Compound	Symmetry	System	Functional	Result	expt.
Al2SrTe4	I422	-	r²SCAN+D3(BJ)	formation energy -1.0 eV per atom	-
ScBiSbInO6	R3	under 4 GPa pressure	HSE06	calculated band gap 3.9 eV	-
Zr2GaP	Cmcm	-	PET-OMat-S (machine-learned potential)	formation energy -1.0 eV per atom	-
GaNaSTe	P-3m1	-	rVV10	formation energy -0.3 eV per atom	-
NbIr2Cu	P4/mmm	-	SevenNet-0 (machine-learned potential)	formation energy -0.3 eV per atom	-
NiPb2F6	P-3	-	rVV10	elastic stiffness c33 110.1 GPa; elastic stiffness c44 31.46 GPa; maximum local spin moment 1.680 μB; Poisson's ratio (Voigt–Reuss–Hill average) 0.337; longitudinal wave speed c_L in a polycrystal 3.812 km/s; polycrystalline transverse sound velocity 1.888 km/s	-
CuScOSe	P4/nmm	-	LAK	calculated minimum vertical band gap 2.003 eV	-
Pb5SnPt6	R32	-	PET-MAD-S 1.6 (machine-learned potential)	lowest optical phonon frequency at Γ (imaginary shown as negative) 56.57 cm⁻¹	-
ZnCd2BeSe4	R3m	at the lattice parameters of BeCd2ZnS4	r2SCAN	mean electronic dielectric constant ε_∞ 6.336; direction-averaged n(0) 2.517	-
Ti3TaSi2	Cmmm	-	r2SCAN	λ_ep 0.475; electron mean free path (EMFP) at room temperature 3.068 nm	-
orthorhombic lanthanum orthotantalate	-	-1% [010] uniaxial strain	r2SCAN	cell volume per atom 14 A^3/atom	unstrained LaTaO4 (Cmc21): volume 13.70 Å³/atom (diffraction)
Co2RuScC	P4/mmm	biaxially strained by -1% in the (001) plane	r2SCAN	cell volume per atom 12 A^3/atom	-